DFT results

antifluorite Li₂S, (110)-oriented surface, thickness t = 12.0 Å
functional: HSE06@PBE
computed band gap: 4.5 eV

tr6-CaSi₂
functional: r2SCAN
computed band gap: 0.0 eV
experiment: band gap 0 eV (6-layer polytype, metallic, no gap)

Nb₂TaSi₂ (P4/mbm), (100)-oriented surface, thickness t = 13.4 Å
functional: HSE06
computed band gap: 0.0 eV

Ag₃Pd₅ (Fmmm), (110)-oriented surface, thickness t = 11.4 Å
functional: HSE06
computed band gap: 0.0 eV

Y₂MgTe₄ (C2/m)
functional: HISS
computed band gap: 1.9 eV

Nb₄Pb₂SrBa₂O₁₅ (P3m1)
functional: r2SCAN
computed band gap: 3.1 eV

BiSnAu₂In (C2/m)
functional: r²SCAN+rVV10
computed band gap: 0.0 eV

PtNbSi (Pnma), (010)-oriented surface, thickness t = 3.8 Å
functional: HISS
computed band gap: 0.0 eV

LaRu2SiAs (I4mm), (100) surface, 10.5 Å film
functional: HSE06
computed band gap: 0.0 eV

ordered PbS₀.₅Se₀.₅ (P4/nmm), (101)-oriented surface, thickness t = 12.3 Å
functional: HSE03
computed band gap: 1.1 eV
experiment: bulk PbS0.5Se0.5 (alloy, Fm-3m): band gap 0.33 eV (300 K)

AlCu₂Ba (Pmmn), (010)-oriented surface, thickness t = 6.9 Å
functional: HSE06
computed band gap: 0.0 eV

Sr3Ir2Ga4 (C2/m)
functional: r2SCAN
computed band gap: 0.0 eV

Pb8Se3S3Te2 (F222)
functional: HSEsol
remark: doubtful: the cell's symmetry or starting geometry may have kept it from a lower structure
computed band gap: 0.5 eV

AlCu₂Ca (P6₃/mmc)
functional: r2SCAN
computed band gap: 0.0 eV

Ni₂Si (Fm3̄m)
functional: HSE06
computed band gap: 0.0 eV
experiment: Ni2Si (Pnma): band gap 0 eV (metallic, no gap)

Al₆Co₅Ir (Cmmm), (010)-oriented surface, thickness t = 18.2 Å
functional: vdW-DF-cx
computed band gap: 0.0 eV

Cu₅Pd₇, (100)-oriented slab, thickness ≈ 7 Å, indexed as {10-10} in the underlying hexagonal cell
functional: PBEsol
computed band gap: 0.0 eV

GaFe₃, (101̄0)-oriented slab, about 13 Å thick, with titanium in place of the outermost iron
functional: r2SCAN
remark: doubtful
computed band gap: 0.0 eV

NiFe₄Hf (F4̄3m)
functional: PBEsol
computed band gap: 0.0 eV

Sn₄AgPd (P4/mmm), (101)-oriented surface, thickness t = 7.6 Å
functional: HISS
computed band gap: 0.0 eV

Pd4Au3Sn (I4/mmm), (100) surface, 4.2 Å film
functional: HSE06
computed band gap: 0.0 eV

Bi₂MgSr₂ (Cmc2₁)
functional: QSGW
computed band gap: 1.3 eV

Bi₂Sn₂Cu₃Au (P3m1), (112̄0)-oriented surface, thickness t = 6.4 Å
functional: EV93
computed band gap: 0.0 eV

Al₅Si (P6̄2m)
functional: HSE12s
computed band gap: 0.0 eV